Calculated properties

Lu3InO (Pm-3m)
functional: DFT-r2SCAN
shear modulus: 47 GPa
Young's modulus: 121 GPa

CuFeO(OH)2F (P-1)
functional: r²SCAN+U+rVV10
shear modulus: 49 GPa
Young's modulus: 126 GPa

NaAgFe2S4 (Pc)
functional: DFT-r2SCAN
shear modulus: 11 GPa
Young's modulus: 30 GPa

Ti6O (P-31m)
functional: DFT-r2SCAN
shear modulus: 70 GPa
Young's modulus: 181 GPa

Mn2ThO6 (P-31m)
functional: r²SCAN+U
shear modulus: 72 GPa
Young's modulus: 192 GPa

cobalt(II) arsenate (P-1)
functional: r²SCAN+U
shear modulus: 32 GPa
Young's modulus: 84 GPa

Sb2TeS2 (R3m)
functional: r²SCAN+rVV10
shear modulus: 21 GPa
Young's modulus: 52 GPa

CoPdZn2 (Fm-3m)
functional: DFT-r2SCAN
shear modulus: 53 GPa
Young's modulus: 142 GPa

Fe12Si2O21(OH)2 (C2)
functional: r²SCAN+U+rVV10
shear modulus: 43 GPa
Young's modulus: 113 GPa

Mg6FeRu3 (R32)
functional: DFT-r2SCAN
shear modulus: 48 GPa
Young's modulus: 124 GPa

ZnBeSe2 (Pna21)
functional: DFT-r2SCAN
shear modulus: 41 GPa
Young's modulus: 103 GPa

Ca2PbSnTeSe3 (Pmmm)
functional: r²SCAN+rVV10
shear modulus: 30 GPa
Young's modulus: 75 GPa

K3BaNb2Mo2O12 (Fdd2)
functional: DFT-r2SCAN
shear modulus: 119 GPa
Young's modulus: 295 GPa

Sc2GaP (Cmcm)
functional: DFT-r2SCAN
shear modulus: 51 GPa
Young's modulus: 129 GPa

CaTiF4 (R-3m)
functional: r²SCAN+U
shear modulus: 49 GPa
Young's modulus: 128 GPa

Cu2Be (Fm-3m)
functional: DFT-r2SCAN
shear modulus: 52 GPa
Young's modulus: 140 GPa

MnMo3N2 (Imm2)
functional: DFT-r2SCAN
shear modulus: 121 GPa
Young's modulus: 314 GPa

zirconium nickel tin half-Heusler
functional: DFT-r2SCAN
shear modulus: 81 GPa
Young's modulus: 202 GPa
expt.: shear modulus = 75.1 GPa (half-Heusler, isotropic polycrystal, printed as c44, RUS), Young's modulus = 187.7 GPa (half-Heusler, polycrystal, hot-pressed, RUS)

Cr2GeC MAX phase (P63/mmc), no spin
functional: DFT-r2SCAN
shear modulus: 86.2 GPa
Young's modulus: 229 GPa
expt.: Cr2GeC (P63/mmc): shear modulus = 80 GPa (ultrasound), Young's modulus = 200 GPa (polycrystal)

orthorhombic silicon disulfide
functional: DFT-r2SCAN
shear modulus: 6 GPa
Young's modulus: 16 GPa

Ba2MoO4 (I4/mmm)
functional: DFT-r2SCAN
shear modulus: 59 GPa
Young's modulus: 153 GPa

TiMnH (R3)
functional: DFT-r2SCAN
shear modulus: 67 GPa
Young's modulus: 158 GPa

CuAl2B2 (P4/mbm)
functional: DFT-PBEsol
shear modulus: 72.8 GPa
Young's modulus: 190 GPa

AgTlGe2As4 (I-4)
functional: r²SCAN+rVV10
shear modulus: 28 GPa
Young's modulus: 72 GPa

Ca3Nb4O12F2 (R-3m)
functional: DFT-r2SCAN
shear modulus: 90 GPa
Young's modulus: 221 GPa

NaC4O3N2H4Br (C2/c)
functional: DFT-r2SCAN
shear modulus: 9 GPa
Young's modulus: 23 GPa

CuBe4Zn3P5 (Imm2)
functional: DFT-r2SCAN
shear modulus: 53 GPa
Young's modulus: 133 GPa

Zr2TiB2 (P4/mbm)
functional: DFT-r2SCAN
shear modulus: 111 GPa
Young's modulus: 271 GPa

BaW2O6 (C2/m)
functional: r²SCAN+U
shear modulus: 32 GPa
Young's modulus: 87 GPa

Mn3Ni4Ge (P4/mmm)
functional: DFT-r2SCAN
shear modulus: 77 GPa
Young's modulus: 200 GPa

PdOs2O6 (Immm)
functional: DFT-r2SCAN
shear modulus: 106 GPa
Young's modulus: 276 GPa

Ti2V5Al (P4/mmm)
functional: DFT-PBEsol
shear modulus: 38 GPa
Young's modulus: 104 GPa